AlAs (aluminium arsenide) (Cmc2₁) | GFN1-xTB (tight binding) | mean atomic volume 21.7 Å³/atom [measured: AlAs (F-43m): volume 22.67 Å³/atom (diffraction)]
CdSb (cadmium monoantimonide) (Pbca), (010) face, thickness t = 8.3 Å | r2SCAN | theoretical band gap E_g 0.95 eV [measured: bulk CdSb (Pbca): band gap 0.45 eV (300 K, quoted from Ermanis and Miller)]
Zr₂Hf₅N₇ (Immm) | LDA (remark: doubtful: it includes the strain energy of another functional's geometry) | E_form -2.42 eV atom⁻¹
Y₃LaSe₄ (Pm-3m) | LDA | N(E) within ~0.4 eV of E_F 0.491 states/eV per atom | ω_max(Γ) of the simulation cell 233.4 1/cm | mixing energy relative to LaSe and YSe in the Fm-3m structure 33.49 meV per atom
Zn₃MgO₄ (P3m1), neutral Zn vacancy (site 1 of 3), 32-atom supercell, referenced to the pure elements | SevenNet-l3i5 (machine-learned potential) | E_form 5.50 eV
SnLa₃ (Pm-3m) | PBE | N(E) within ~0.4 eV of E_F 1.195 states/eV per atom
PtNi2Cu2Al5 (P3m1), neutral Ni interstitial, 30-atom cell, from the pure elements | MACE-MPA-0 (machine-learned potential) | E_form -0.88 eV
Al₅GaP₃As₃ (P3m1), neutral P self-interstitial, 48-atom supercell, referenced to the pure elements | LDA (remark: doubtful: it includes the strain energy of another functional's geometry) | E_form 2.90 eV
Al₄CuNi₃ (P4/mmm) | PBE | N(E) within ~0.4 eV of E_F 0.327 states/eV per atom
RuNiSi4 (C2/m), (100) surface, 12.5 Å film | r2SCAN | work function Φ 5.10 eV
WGeSi (I4mm) | optB86b-vdW (remark: doubtful: it includes the strain energy of another functional's geometry) | E_form -0.11 eV atom⁻¹
AlInO₃ (R3c), Si at the Al position, site fraction 1/8 | PBEsol | lattice constant a 5.160 Å | cell parameter along the c axis 13.24 Å | average bond length at the dopant site (6 nearest neighbors) 1.833 Å | volume change per atom -0.366 %
SnCdSrH₂ (P3m1), (11-20) face, thickness t = 14.2 Å | RPBE | EA 3.33 eV
SnSiO₄ (Pc), neutral O self-interstitial, 24-atom host supercell | PBEsol | theoretical largest gap near E_F 2.036 eV | theoretical energy gap between occupied and unoccupied states 2.036 eV
B1 hafnium(III) nitride | r2SCAN | N(E) within ~0.4 eV of E_F 0.276 states/eV per atom
TlAlPAs (Pm), (010) surface, 14.6 Å film | HSE06+D3(BJ) | VBM depth below vacuum 5.46 eV
InScN₂ (P4/mmm), (110) face, thickness t = 9.1 Å | PET-OMAD-S (machine-learned potential) | specific surface energy 1.03 J/m²
coesite (silicon(IV) oxide) (C2/c), Ga at the Si position (site 2 of 2), site fraction 1/8 | PBEsol+D3(BJ) | cell spin magnetic moment 1 μ_B | largest local magnetic moment (spin contribution) 0.224 μ_B
PdPb2 (I4/mcm), Au substituting for Pd, 1 in 8 | r2SCAN | N(E) within ~0.4 eV of E_F 0.451 states/eV per atom
NbTaV₂O₈ (Immm) | PBE | mean bond length at the Ta site for 6-fold coordination 2.006 Å
LaCd, (110) film, about 11 Å thick, with Zn for the outermost Cd | PBEsol | N(E) within ~0.2 eV of E_F 1.035 states/eV per atom
BaLi₄P₂ (I4₁/amd) | PET-MAD-S 1.6 (machine-learned potential) | C44 8.26 GPa
Hg2SSe (P3m1), (11-20) surface, 4.3 Å film | HSEsol | theoretical band gap E_g 2.29 eV
Ge2SbScSe5 (P3m1) | rev-vdW-DF2 | E_form -0.65 eV atom⁻¹